Computed values

## manganese thiophosphate (space group #12), under uniaxial strain of -4.5% in the [100] direction
DFT-LDA results
largest atomic spin magnetic moment: 3.946 Bohr magnetons
observed: unstrained MnPS3 (C2/m): ordered moment 4.43 μB (for Mn, by neutron diffraction)

## PbCr2Nb2O9 (space group #36)
r2SCAN meta-GGA results
largest atomic spin magnetic moment: 2.920 Bohr magnetons

## manganese(II) selenide (space group #36), under uniaxial strain of +2% in the [010] direction
DFT (PBE) results
largest atomic spin magnetic moment: 4.473 Bohr magnetons

## Mn2Ir5GeP2 (space group #55)
DFT (PBE) results
largest atomic spin magnetic moment: 3.860 Bohr magnetons

## CaMn2As2 (space group #164), under biaxial strain of -1% in the (0001) plane
DFT (PBEsol) results
largest atomic spin magnetic moment: 3.436 Bohr magnetons

## Eu3Pd4Ge2Si2 (space group Immm)
PBE+U results
largest atomic spin magnetic moment: 6.720 Bohr magnetons

## CsV4O8 (space group #8)
r2SCAN meta-GGA results
largest atomic spin magnetic moment: 1.700 Bohr magnetons

## lithium vanadium diphosphate (space group #4)
PBE+U results
largest atomic spin magnetic moment: 1.900 Bohr magnetons

## Rb2VO3F (space group Pnma)
PBE+U results
largest atomic spin magnetic moment: 0.000 Bohr magnetons

## MgCoTe2 (space group #115)
HSE06 hybrid DFT results
remark: not the ground state; doubtful
largest atomic spin magnetic moment: 2.440 Bohr magnetons

## cubic perovskite potassium manganese trifluoride
HSEsol results
largest atomic spin magnetic moment: 4.210 Bohr magnetons
observed: ordered moment 5 μB (perovskite, for Mn)

## RbFePO4 (space group #4)
PBE+U results
largest atomic spin magnetic moment: 3.730 Bohr magnetons

## CsMoIn2F6 (space group #225)
DFT (PBEsol) results
largest atomic spin magnetic moment: 2.408 Bohr magnetons

## Co4CrSiO8 (space group #5)
r2SCAN meta-GGA results
largest atomic spin magnetic moment: 2.680 Bohr magnetons

## Eu3Ag8B6 (space group #69)
PBE+U results
largest atomic spin magnetic moment: 6.780 Bohr magnetons

## infinite-layer SrFeO2, FM ordering
HSE03 results
largest atomic spin magnetic moment: 3.650 Bohr magnetons
observed: SrFeO2 (P4/mmm): ordered moment 3.6 μB (for Fe, 10 K, neutron powder diffraction)